First-principles data

Formula  Symmetry  measured  Functional  Bulk modulus B [GPa]
Sm2Hg2W3O12(SeO4)  P1  -  r²SCAN+rVV10  39
LiGaO2  Cm, No. 8  -  r2SCAN  100
AgScSeS  R3m  -  r²SCAN+rVV10  77
Nb2O3F3  I213, No. 199  -  PBEsol  118
Mn2TiO6  C2/m, No. 12  -  r²SCAN+U  178
α-Mg3Bi2  P-3m1  bulk modulus 38.4 GPa (resonant ultrasound spectroscopy)  r²SCAN+rVV10  42
WIrB4  P-6m2, No. 187  -  r2SCAN  316
MgMo2O7  Pa-3  -  r2SCAN  30
ScOBr  Pnma, No. 62  -  r²SCAN+rVV10  46
Ti3N  P6322, No. 182  -  r2SCAN  169
HfZr2N4  Imma, No. 74  -  r2SCAN  220
HgZn2Sb3  P21/c, No. 14  -  r2SCAN  47